When MgZnSe2 (P3m1) (+1% biaxial strain in the (0001) plane) is calculated with DFT (LDA), the electron band mass is 0.12 mₑ.
We ran DFT (r2SCAN) on wurtzite boron phosphide (at 4 gigapascals) and found that its hole effective mass mh* harmonically averaged over directions is 0.344 mₑ.
We ran DFT (r2SCAN) on LiC (No. 71) (at 2 gigapascals) and found that its unit-cell edge length a is 3.538 Å, its unit-cell parameter b is 4.775 Å, its length of lattice vector c is 5.256 Å, its calculated density is 1.417 g/cm³, its nearest-neighbor distance averaged over all atoms is 1.708 Å and its shortest C–neighbor distance in the first coordination shell is 1.250 Å. When LiC (Immm) is measured, a = 3.656, b = 4.834, c = 5.442 Å (single crystal, powder X-ray diffraction, on the paper's own axes). When LiC (orthorhombic, Immm) at ambient pressure is measured, the density is 1.3 g/cm³.
When AlBP₂ (No. 160) is calculated with PET-MAD-S 1.6 (machine-learned potential), the atomic volume is 15.9 Å³ per atom.
We ran PBE+D3(BJ) on InGaNSb (No. 160) and found that its E_form is 0.12 eV atom⁻¹.
When Ti₂CuAl (No. 156) is calculated with DFT (r2SCAN), the unit-cell edge length a is 2.857 Å, the length of lattice vector c is 8.730 Å, the calculated density is 5.013 g/cm³ and the nearest-neighbor distance averaged over all atoms is 2.668 Å.
When Ta₂ZrC₃ (No. 139) is calculated with optB88-vdW, the E_form is -0.86 eV atom⁻¹.
When half-Heusler HfNiSn (F-43m) is calculated with PBE0, the theoretical Eg (direct) is 2.182 eV.
When calcium carbide-I is calculated with DFT (r2SCAN), the theoretical Eg (direct) is 2.727 eV.
We ran DFT-PBEsol on Al₂BP₃ (No. 44) and found that its atomic volume is 17.1 Å³ per atom.
When Ta2NbN3 (P-6m2) is calculated with PET-MAD-S 1.6 (machine-learned potential), the E_form is -1.36 eV atom⁻¹.
We ran DFT (LDA) on silver (No. 225) and found that its average band velocity magnitude at EF is 14.63 10⁵ m/s.
When face-centered cubic platinum is calculated with DFT (LDA), the atomic volume is 14.7 Å³ per atom. When it is measured, the volume is 15.08 Å³/atom (diffraction).
When MgCd₂Se₃ (No. 119) is calculated with HSE06@PBE, the theoretical band gap Eg is 2.02 eV.
When zinc-blende cadmium selenide (+2.4% (001) biaxial strain) is calculated with vdW-DF-cx, the atomic volume is 29.1 Å³ per atom. As measured, unstrained CdSe (P63mc) has a volume of 28.05 Å³/atom (diffraction).
We ran DFT (LDA) on β-cobalt aluminide (+2.25% (111) biaxial strain) and found that its atomic volume is 11.2 Å³ per atom.
When Ni₂RuAl₃ (No. 164) is calculated with DFT (LDA), the average DOS within approximately ±0.4 eV of the Fermi level is 0.488 states/eV per atom, the max. Γ phonon freq. (computed cell) is 378.6 cm^-1 and the mixing energy relative to RuAl and NiAl in the Pm3̄m structure is 5.920 meV atom⁻¹.
We ran r²SCAN+D3(BJ) on wurtzite zinc sulphide (No. 186) (+1% (0001) biaxial strain) and found that its theoretical band gap Eg is 2.87 eV. In the lab, unstrained ZnS (2H, P63mc) shows a band gap of 3.91 eV (2 K, gap at Gamma).
When Zr₂Ni (No. 140) is calculated with DFT-PBEsol, the average DOS within approximately ±0.2 eV of the Fermi level is 1.027 states/eV per atom, the direction-averaged ωp is 3.447 eV, the free-carrier plasma energy in the ab plane is 3.569 eV, the Drude ħω_p (c-axis component) is 3.191 eV, the ⟨ρλ⟩ (orientational average) is 11.69 10⁻¹⁶ Ω m² and the bulk resistivity × MFP, basal plane is 11.18 10⁻¹⁶ Ω m².
When B1 potassium fluoride is calculated with PET-OMAD-S (machine-learned potential), the atomic volume is 18.7 Å³ per atom. In the lab, KF (Fm-3m) shows a volume of 19.11 Å³/atom (diffraction).
We ran WC on face-centered tetragonal indium and found that its average DOS within approximately ±0.2 eV of the Fermi level is 0.445 states/eV per atom, its average band velocity magnitude at EF is 15.21 10⁵ m/s, its direction-averaged ωp is 10.71 eV, its free-carrier plasma energy in the ab plane is 10.83 eV, its Drude ħω_p (c-axis component) is 10.45 eV and its ⟨ρλ⟩ (orientational average) is 6.880 10⁻¹⁶ Ω m². Experiment gives In (I4/mmm) a plasma energy of 10.9 eV (unrestricted Drude plus two-Lorentz fit).
When hexagonal lanthana (No. 164) (at 6 gigapascals) is calculated with HSE06@PBE, the theoretical band gap Eg is 5.66 eV. When La2O3 (P-3m1) at ambient pressure is measured, the band gap is 6.0 eV.
We ran HSE03 on Al₂NP (No. 26) (same cell size and shape as Ga₂NP) and found that its theoretical Eg (direct) is 1.233 eV.
When TaWMo₂ (No. 225) is calculated with DFT (r2SCAN), the frequency of the lowest Γ-point optical mode (negative values denote imaginary frequencies) is 165.8 cm^-1, the electron-phonon coupling constant λ is 0.241 and the electron MFP at 300 K is 18.58 nm.
We ran PET-OMat-S (machine-learned potential) on CaF2 (Fm-3m) (+1% biaxial strain in the (111) plane) and found that its strain energy is 1.044 meV atom⁻¹ and its mean in-plane stress σ∥ (positive = tensile) is 1.178 GPa.
When TiPdSn (No. 216) (same cell size and shape as HfPdSn) is calculated with GW (G₀W₀@PBE), the theoretical Eg (direct) is 1.360 eV.
We ran DFT (r2SCAN) on NaCl-type strontium sulfide (+1.5% (001) biaxial strain) and found that its atomic volume is 28.3 Å³ per atom. When unstrained SrS (Fm-3m) is measured, the volume is 27.26 Å³/atom (diffraction).
When GaBAs2 (P-4m2) is calculated with DFT-PBEsol, the unit-cell edge length a is 3.648 Å, the length of lattice vector c is 5.359 Å, the calculated density is 5.363 g/cm³ and the nearest-neighbor distance averaged over all atoms is 2.210 Å.
When tantalum trialuminide (No. 123) is calculated with DFT-PBEsol, the calculated density is 6.617 g/cm³, the nearest-neighbor distance averaged over all atoms is 2.782 Å, the unit-cell edge length a is 2.782 Å, the length of lattice vector c is 8.491 Å and the mean distance between the aluminum site and the 8 closest atoms is 2.834 Å. As measured, TaAl3 (I4/mmm) has a density of 7.02 g/cm³ (given as specific gravity).
When rock-salt scandium nitride is calculated with DFT (LDA), the E_form is -2.32 eV atom⁻¹. Measurements on it find a formation enthalpy of -75 kcal/mol (298 K).
When L12 LuAl₃ is calculated with DFT (LDA), the atomic volume is 17.4 Å³ per atom.
When TaTiGe₂Si₂ (No. 22) (same cell size and shape as HfTiGe₂Si₂) is calculated with DFT-PBEsol, the electron-phonon coupling constant λ is 0.340 and the electron MFP at 300 K is 11.18 nm.